{"formula": "Ni5Sc4Y", "sg": "P4/mmm, No. 123", "xc": "MACE-MPA-0 (machine-learned potential)", "average volume per atom [Å3/atom]": 16.7}
{"formula": "cubic perovskite NbCaO3", "xc": "PET-OMat-S (machine-learned potential)", "average volume per atom [Å3/atom]": 13.3}
{"formula": "CaLa2RhO6", "sg": "R-3", "xc": "GGA-PBEsol", "average volume per atom [Å3/atom]": 13.4}
{"formula": "NbMo3SSe7", "sg": "Pm", "xc": "r²SCAN+D3(BJ)", "average volume per atom [Å3/atom]": 20.4}
{"formula": "Al2Au2S3Te", "sg": "C2, No. 5", "xc": "GGA-PBEsol", "remark": "doubtful: two programs disagree under PBEsol", "average volume per atom [Å3/atom]": 22.4}
{"formula": "B2 TiNi", "experiment": "TiNi (P21/m): volume = 13.64 Å³/atom (diffraction)", "xc": "WC", "average volume per atom [Å3/atom]": 13.1}
{"formula": "Co5CuAl4", "sg": "P4/mmm", "xc": "r²SCAN", "average volume per atom [Å3/atom]": 11.3}
{"formula": "Pd8TaZr", "sg": "Cmmm, No. 65", "xc": "GGA-PBEsol", "average volume per atom [Å3/atom]": 15.4}
{"formula": "Hg3SeTe2", "sg": "I-4m2, No. 119", "case": "under 2 GPa pressure", "xc": "GGA-PBEsol", "average volume per atom [Å3/atom]": 31.5}
{"formula": "VK2Cl3F", "sg": "Immm, No. 71", "case": "(110)-layered antiferromagnetic order", "xc": "optB88-vdW", "average volume per atom [Å3/atom]": 22.8}
{"formula": "Tl4F3Br", "sg": "Pmmm, No. 47", "xc": "GGA-PBEsol", "average volume per atom [Å3/atom]": 25.1}
{"formula": "Al3Rh2Ni", "sg": "P-3m1, No. 164", "xc": "r²SCAN", "average volume per atom [Å3/atom]": 12.8}
{"formula": "NiAg", "sg": "Pmma", "xc": "r²SCAN", "remark": "doubtful", "average volume per atom [Å3/atom]": 13.9}
{"formula": "In3N2Sb", "sg": "P31m, No. 157", "case": "+1% uniaxial strain parallel to [0001]", "xc": "PET-OMAD-S (machine-learned potential)", "average volume per atom [Å3/atom]": 20.7}
{"formula": "Nb3TiCN3", "sg": "P3m1, No. 156", "case": "+0.8% biaxial strain parallel to (0001)", "xc": "PET-OMAD-S (machine-learned potential)", "average volume per atom [Å3/atom]": 10.6}
{"formula": "KTlZn2As2", "sg": "P-3m1", "xc": "GGA-PBEsol", "average volume per atom [Å3/atom]": 25.0}